{"compound": "KCrO2 (potassium chromite)", "space_group": "C2/m, no. 12", "system": "-1% biaxial strain in the (100) plane", "method": "GGA-PBEsol", "highest spin magnetic moment among all atomic sites [μB]": 2.593, "strain-induced change in total energy [meV per atom]": 1.896, "mean in-plane stress σ∥ (positive = tensile) [GPa]": -2.429}
{"compound": "lithium iron vanadium oxide (Li2FeV3O10)", "space_group": "Pm, no. 6", "method": "PBE+U", "highest spin magnetic moment among all atomic sites [μB]": 4.160}
{"compound": "cadmium manganese selenide (CdMnSe2)", "space_group": "R3m, no. 160", "method": "SCAN", "highest spin magnetic moment among all atomic sites [μB]": 4.460}
{"compound": "CdCl2-type nickel dichloride", "system": "-4.5% biaxial strain in the (0001) plane, other dimensions held", "method": "B3LYP", "highest spin magnetic moment among all atomic sites [μB]": 1.558, "experiment": "unstrained NiCl2 (R-3m): ordered moment = 2.11 μB (for Ni)"}